Computed values

When ordered K$_{0.25}$Rb$_{0.75}$Bi$_{2}$ (P-4m2) is calculated with PET-MAD-S 1.6 (machine-learned potential), the Voigt–Reuss–Hill shear modulus is 10.69 GPa, the Hill-averaged Young's modulus is 28.58 GPa, the largest normal-mode wavenumber at the simulation cell's Brillouin-zone center is 104.6 cm⁻¹, the Poisson's ratio (Hill) is 0.336, the polycrystalline P-wave velocity is 2.423 km s⁻¹ and the speed of sound (shear waves, polycrystal) is 1.203 km s⁻¹.

We ran MACE-MPA-0 (machine-learned potential) on ordered ZrGe$_{0.5}$Si$_{1.5}$N$_{4}$ (Pm) and found that its Voigt–Reuss–Hill shear modulus is 55.30 GPa, its Hill-averaged Young's modulus is 142.6 GPa, its largest normal-mode wavenumber at the simulation cell's Brillouin-zone center is 848.0 cm⁻¹, its Poisson's ratio (Hill) is 0.289, its polycrystalline P-wave velocity is 6.599 km s⁻¹ and its speed of sound (shear waves, polycrystal) is 3.592 km s⁻¹.

When ordered Ta$_{0.5}$Nb$_{0.5}$P$_{2}$ (Cm) is calculated with PET-OMat-S (machine-learned potential), the Voigt–Reuss–Hill shear modulus is 88.57 GPa, the Hill-averaged Young's modulus is 219.1 GPa, the Poisson's ratio (Hill) is 0.237, the polycrystalline P-wave velocity is 6.151 km s⁻¹, the speed of sound (shear waves, polycrystal) is 3.611 km s⁻¹ and the Debye temperature (elastic) is 470.9 K.

We ran PET-OMAD-S (machine-learned potential) on Y$_{3}$In$_{2}$Al$_{2}$GaN$_{8}$ (Cm) and found that its Voigt–Reuss–Hill shear modulus is 81.56 GPa, its Hill-averaged Young's modulus is 207.6 GPa and its largest normal-mode wavenumber at the simulation cell's Brillouin-zone center is 647.4 cm⁻¹.

When diamond-cubic Ge (Fd-3m) is calculated with Tersoff (force field), the Voigt–Reuss–Hill shear modulus is 58.05 GPa, the Hill-averaged Young's modulus is 138.7 GPa, the stiffness matrix element C11 is 138.5 GPa, the stiffness matrix element C12 is 44.42 GPa, the stiffness matrix element C44 is 66.82 GPa and the Poisson's ratio (Hill) is 0.195. As measured, Ge (Fd-3m) has a shear modulus of 55.7 GPa (isotropic average), a Young's modulus of 131.6 GPa (isotropic aggregate from single-crystal elastic constants), a C11 of 128.5 GPa (single crystal, 298 K, adiabatic), a C12 of 48.3 GPa (single crystal, 298 K, adiabatic), a C44 of 67.1 GPa (at room temperature, by ultrasonic waves, on a single crystal) and a Poisson's ratio of 0.28.

When zinc-blende ZnO is calculated with vdW-DF, the Voigt–Reuss–Hill shear modulus is 49.36 GPa, the Hill-averaged Young's modulus is 132.5 GPa, the stiffness matrix element C11 is 175.2 GPa, the stiffness matrix element C12 is 122.9 GPa, the stiffness matrix element C44 is 75.38 GPa and the Poisson's ratio (Hill) is 0.343. As measured, ZnO (P63mc) has a shear modulus of 45.6 GPa (ceramic, pore-free) and a Poisson's ratio of 0.351 (ceramic, 298 K, 0.5% porosity). As measured, ZnO (wurtzite, P63mc) has a Young's modulus of 124 GPa (Voigt average from measured single-crystal stiffnesses).

We ran PET-OMAD-S (machine-learned potential) on In2GaAlAs4 (Cm) and found that its Voigt–Reuss–Hill shear modulus is 29.01 GPa, its Hill-averaged Young's modulus is 74.74 GPa, its Poisson's ratio (Hill) is 0.288, its empirical Vickers hardness estimate is 4.381 GPa, its polycrystalline P-wave velocity is 4.363 km s⁻¹ and its speed of sound (shear waves, polycrystal) is 2.381 km s⁻¹.

We ran EAM (force field) on TaW3 (R-3m) and found that its Voigt–Reuss–Hill shear modulus is 131.2 GPa, its Hill-averaged Young's modulus is 340.4 GPa, its stiffness matrix element C11 is 458.2 GPa, its stiffness matrix element C12 is 193.1 GPa, its stiffness matrix element C13 is 185.5 GPa and its stiffness matrix element C33 is 470.9 GPa.

When ordered Mg$_{0.2}$Cd$_{0.4}$Zn$_{0.4}$Te (Imm2) is calculated with SevenNet-l3i5 (machine-learned potential), the Voigt–Reuss–Hill shear modulus is 14.56 GPa, the Hill-averaged Young's modulus is 38.70 GPa, the Poisson's ratio (Hill) is 0.329, the polycrystalline P-wave velocity is 3.350 km s⁻¹, the speed of sound (shear waves, polycrystal) is 1.691 km s⁻¹ and the Debye temperature (elastic) is 175.6 K.

We ran PET-OMAD-S (machine-learned potential) on Ti$_{6}$BGa$_{2}$ (P-62m) and found that its Voigt–Reuss–Hill shear modulus is 70.38 GPa, its Hill-averaged Young's modulus is 177.6 GPa, its stiffness matrix element C11 is 217.2 GPa, its stiffness matrix element C12 is 64.74 GPa, its stiffness matrix element C13 is 97.39 GPa and its stiffness matrix element C33 is 167.4 GPa.

We ran PET-OMAD-S (machine-learned potential) on Li$_{2}$AgCd (F-43m) and found that its Voigt–Reuss–Hill shear modulus is 11.96 GPa, its Hill-averaged Young's modulus is 33.12 GPa, its stiffness matrix element C11 is 77.35 GPa, its stiffness matrix element C12 is 19.40 GPa, its stiffness matrix element C13 is 46.04 GPa and its stiffness matrix element C33 is 50.87 GPa.

We ran SevenNet-0 (machine-learned potential) on Nb$_{8}$C$_{7}$N (P-3m1) and found that its Voigt–Reuss–Hill shear modulus is 90.87 GPa, its Hill-averaged Young's modulus is 247.1 GPa, its largest normal-mode wavenumber at the simulation cell's Brillouin-zone center is 640.1 cm⁻¹, its NbN–NbC mixing energy (P63/mmc endmembers as reference) is -10.23 meV/atom, its Poisson's ratio (Hill) is 0.359 and its polycrystalline P-wave velocity is 7.342 km s⁻¹.

We ran PET-OMat-S (machine-learned potential) on SnSi5C6 (Cm) and found that its Voigt–Reuss–Hill shear modulus is 156.1 GPa, its Hill-averaged Young's modulus is 366.6 GPa, its largest normal-mode wavenumber at the simulation cell's Brillouin-zone center is 871.2 cm⁻¹, its Poisson's ratio (Hill) is 0.174, its empirical Vickers hardness estimate is 23.57 GPa and its polycrystalline P-wave velocity is 9.900 km s⁻¹.

When Na$_{3}$AgSb$_{4}$Se$_{7}$S (Cm) is calculated with PET-OMat-S (machine-learned potential), the Voigt–Reuss–Hill shear modulus is 15.09 GPa, the Hill-averaged Young's modulus is 35.91 GPa, the largest normal-mode wavenumber at the simulation cell's Brillouin-zone center is 229.1 cm⁻¹, the Ag$_{4}$Sb$_{4}$Se$_{7}$S–Na$_{4}$Sb$_{4}$Se$_{7}$S mixing energy (R3m endmembers as reference) is 2.970 meV/atom, the Poisson's ratio (Hill) is 0.190 and the polycrystalline P-wave velocity is 2.822 km s⁻¹.

We ran MACE-MPA-0 (machine-learned potential) on ordered Sr$_{0.5}$Ca$_{0.5}$Pt$_{3}$O$_{4}$ (Pm-3) and found that its Voigt–Reuss–Hill shear modulus is 59.34 GPa, its Hill-averaged Young's modulus is 160.6 GPa, its largest normal-mode wavenumber at the simulation cell's Brillouin-zone center is 519.9 cm⁻¹, its CaPt$_{3}$O$_{4}$–SrPt$_{3}$O$_{4}$ mixing energy (Pm-3n endmembers as reference) is -5.456 meV/atom, its Poisson's ratio (Hill) is 0.353 and its polycrystalline P-wave velocity is 4.733 km s⁻¹.

We ran PET-MAD-S 1.6 (machine-learned potential) on ordered InP$_{0.6}$As$_{0.4}$ (Cm) and found that its Voigt–Reuss–Hill shear modulus is 27.51 GPa, its Hill-averaged Young's modulus is 71.73 GPa, its Poisson's ratio (Hill) is 0.304, its empirical Vickers hardness estimate is 4.154 GPa, its polycrystalline P-wave velocity is 4.389 km s⁻¹ and its speed of sound (shear waves, polycrystal) is 2.330 km s⁻¹.

When NaCl-type sodium hydride is calculated with r²SCAN+D3(BJ), the Voigt–Reuss–Hill shear modulus is 23.54 GPa, the Hill-averaged Young's modulus is 54.37 GPa, the stiffness matrix element C11 is 55.66 GPa, the stiffness matrix element C12 is 11.53 GPa, the stiffness matrix element C44 is 24.58 GPa and the Poisson's ratio (Hill) is 0.155.

When ordered AlAs$_{0.5}$Sb$_{0.5}$ (Cm) is calculated with PBE+D4, the Voigt–Reuss–Hill shear modulus is 34.87 GPa and the Hill-averaged Young's modulus is 88.00 GPa.

When YSc2AlN4 (Cmmm) is calculated with PBE, the Voigt–Reuss–Hill shear modulus is 122.7 GPa, the Hill-averaged Young's modulus is 303.2 GPa, the largest normal-mode wavenumber at the simulation cell's Brillouin-zone center is 623.8 cm⁻¹, the Poisson's ratio (Hill) is 0.235, the polycrystalline P-wave velocity is 8.691 km s⁻¹ and the speed of sound (shear waves, polycrystal) is 5.113 km s⁻¹.

When ordered Mg$_{0.5}$Zn$_{0.5}$O (P-4m2) is calculated with PBEsol, the Voigt–Reuss–Hill shear modulus is 42.25 GPa and the Hill-averaged Young's modulus is 114.6 GPa.

We ran SevenNet-0+D3(BJ) (machine-learned potential) on ordered Hf$_{0.8}$Zr$_{0.2}$S$_{2}$ (C2/m) and found that its Voigt–Reuss–Hill shear modulus is 24.97 GPa, its Hill-averaged Young's modulus is 63.29 GPa and its Poisson's ratio (Hill) is 0.267.

When ordered Al$_{0.5}$In$_{0.5}$GaO$_{3}$ (R3) is calculated with MACE-MPA-0 (machine-learned potential), the Voigt–Reuss–Hill shear modulus is 82.63 GPa, the Hill-averaged Young's modulus is 215.9 GPa, the stiffness matrix element C11 is 332.0 GPa, the stiffness matrix element C12 is 152.4 GPa, the stiffness matrix element C13 is 108.4 GPa and the stiffness matrix element C33 is 285.4 GPa.

We ran PET-MAD-S 1.6 (machine-learned potential) on Mg3Sn (P63/mmc) and found that its Voigt–Reuss–Hill shear modulus is 16.81 GPa, its Hill-averaged Young's modulus is 45.07 GPa, its stiffness matrix element C11 is 74.26 GPa, its stiffness matrix element C12 is 37.41 GPa, its stiffness matrix element C13 is 31.46 GPa and its stiffness matrix element C33 is 74.88 GPa.

We ran MACE-MPA-0 (machine-learned potential) on BaSrH$_{3}$NO$_{6}$ (P-6) (remark: doubtful: the cell is unstable against strain in DFT) and found that its Voigt–Reuss–Hill shear modulus is 20.47 GPa and its Hill-averaged Young's modulus is 53.81 GPa.

When LiBaPdH$_{3}$ (P6$_{3}$/mmc) is calculated with MACE-MPA-0 (machine-learned potential), the Voigt–Reuss–Hill shear modulus is 15.56 GPa, the Hill-averaged Young's modulus is 41.79 GPa, the stiffness matrix element C11 is 73.17 GPa, the stiffness matrix element C12 is 39.56 GPa, the stiffness matrix element C13 is 13.75 GPa and the stiffness matrix element C33 is 119.7 GPa.

We ran MACE-MPA-0 (machine-learned potential) on TiMo$_{3}$C$_{2}$N$_{2}$ (P3m1) and found that its Voigt–Reuss–Hill shear modulus is 130.6 GPa, its Hill-averaged Young's modulus is 346.9 GPa, its largest normal-mode wavenumber at the simulation cell's Brillouin-zone center is 574.1 cm⁻¹ and its TiMo$_{3}$N$_{4}$–TiMo$_{3}$C$_{4}$ mixing energy (P-6m2 endmembers as reference) is 7.288 meV/atom.

We ran MACE-MPA-0 (machine-learned potential) on LaYTa$_{2}$O$_{8}$ (C2) and found that its Voigt–Reuss–Hill shear modulus is 61.23 GPa, its Hill-averaged Young's modulus is 160.0 GPa, its Poisson's ratio (Hill) is 0.307, its polycrystalline P-wave velocity is 5.434 km s⁻¹, its speed of sound (shear waves, polycrystal) is 2.869 km s⁻¹ and its Debye temperature (elastic) is 402.5 K.

When ordered Cd$_{0.5}$Hg$_{0.5}$S$_{0.5}$Te$_{0.5}$ (P3m1) is calculated with Stillinger-Weber (force field), the Voigt–Reuss–Hill shear modulus is 21.07 GPa, the Hill-averaged Young's modulus is 55.11 GPa, the stiffness matrix element C11 is 70.66 GPa, the stiffness matrix element C12 is 31.49 GPa, the stiffness matrix element C13 is 34.74 GPa and the stiffness matrix element C33 is 91.51 GPa.

We ran MACE-MPA-0 (machine-learned potential) on Ti2SiGe (Pmmm) and found that its Voigt–Reuss–Hill shear modulus is 35.92 GPa and its Hill-averaged Young's modulus is 97.51 GPa.

When ScInN2 (P4/mmm) is calculated with MS2, the Voigt–Reuss–Hill shear modulus is 124.4 GPa, the Hill-averaged Young's modulus is 307.7 GPa, the InN–ScN mixing energy (Fm-3m endmembers as reference) is 54.72 meV/atom, the Poisson's ratio (Hill) is 0.237, the polycrystalline P-wave velocity is 7.471 km s⁻¹ and the speed of sound (shear waves, polycrystal) is 4.386 km s⁻¹.

We ran GFN1-xTB (tight binding) on ordered Ga$_{0.2}$Al$_{0.8}$P (I-4) and found that its Voigt–Reuss–Hill shear modulus is 36.21 GPa, its Hill-averaged Young's modulus is 91.40 GPa, its stiffness matrix element C11 is 105.5 GPa, its stiffness matrix element C12 is 39.91 GPa, its stiffness matrix element C13 is 47.09 GPa and its stiffness matrix element C33 is 97.23 GPa.

When Ti3Co2NiGe3 (Amm2) is calculated with SevenNet-0 (machine-learned potential), the Voigt–Reuss–Hill shear modulus is 46.05 GPa, the Hill-averaged Young's modulus is 126.0 GPa and the largest normal-mode wavenumber at the simulation cell's Brillouin-zone center is 261.2 cm⁻¹.